compound & symmetry & system & theory & remark & result & observed \\
\hline
cubic yttrium indium nitride (YIn3N4) & Pm-3m, cubic & - & DFT-LDA & - & average volume per atom 12.9 Å³/atom & - \\
hexagonal titanium tantalum aluminum carbide (TiTaAlC) & P-6m2, hexagonal & - & MACE-MPA-0 (machine-learned potential) & - & ΔEf -0.66 eV atom⁻¹ & - \\
orthorhombic barium yttrium gallium telluride (Ba2YGaTe5) & Cmc21, orthorhombic & - & HSE06@PBE & - & theoretical band-gap energy 0.92 eV & band gap = 1.08 eV (powder, diffuse reflectance) \\
cubic intermetallic LiPdGa2 & Fm-3m, cubic & at 15 gigapascals & r²SCAN & - & a-axis length 5.877 Å; ρ_calc 8.273 g/cc; average distance from each atom to its closest neighbor 2.545 Å; shortest Pd–neighbor distance in the first coordination shell 2.545 Å; largest Pd–ligand distance in the first coordination shell 2.545 Å; volumetric change -10.92 % & LiPdGa2 (Fm-3m) at ambient pressure: a = 6.055 Å (diffraction) \\
orthorhombic intermetallic TiTaNb2Ru4 & Amm2, orthorhombic & - & MACE-MPA-0 (machine-learned potential) & - & bulk modulus 216 GPa & - \\
trigonal indium gallium nitride (InGa2N3) & P3m1, trigonal & - & r²SCAN & - & ΔEf -0.39 eV atom⁻¹ & - \\
orthorhombic SnHfIn2Cu2O8 & Imm2, orthorhombic & - & SevenNet-l3i5 (machine-learned potential) & - & average volume per atom 13.2 Å³/atom & - \\
monoclinic beryllium mercury zinc telluride (BeHgZn2Te4) & C2, monoclinic & - & GGA-PBEsol & - & ΔEf -0.29 eV atom⁻¹ & - \\
cubic WS3 (tungsten(VI) sulfide) & Pm-3m, cubic & - & GGA-PBE & - & D(E) averaged from about 0.2 eV below to about 0.2 eV above EF 0.649 states/eV per atom; mean magnitude of the group velocity on the Fermi surface 5.117 10⁵ m/s & - \\
hexagonal intermetallic ThNi2 & P6/mmm, hexagonal & - & MACE-MPA-0 (machine-learned potential) & - & bulk modulus 109 GPa & - \\
ZrTiS4 & P-4m2 & at 16 GPa & r²SCAN & - & average volume per atom 17.2 Å³/atom & - \\
rhombohedral MgAl2O4 (magnesium aluminium oxide) & R3m, rhombohedral & - & DFT-LDA & - & theoretical band-gap energy 4.52 eV & - \\
cubic calcium carbide (CaC6) & Pm-3m, cubic & - & r²SCAN & - & ΔEf 1.99 eV atom⁻¹ & - \\
tetragonal intermetallic NiCoAl2 & P4/mmm, tetragonal & at the lattice parameters of RuCoAl2 & GGA-PBE & - & D(E) averaged from about 0.2 eV below to about 0.2 eV above EF 0.417 states/eV per atom; mean magnitude of the group velocity on the Fermi surface 5.221 10⁵ m/s; electron spin polarization in an energy window around EF 20.29 %; maximum spin magnetic moment on a single atom 0.636 μB & - \\
tetragonal Ba2AlTaO6 (barium aluminum tantalate) & P4/mmm, tetragonal & biaxial ε∥ = -2%, (001) plane & GGA-PBEsol & - & εs 43.7 & - \\
tungsten molybdenum selenide (WMoSe4) & - & sheet, in-plane εxx = εyy = -2.4% & HSE06@PBE & doubtful: the step to a band edge, which was taken from another method's bands, may not hold here & theoretical band-gap energy 1.98 eV & - \\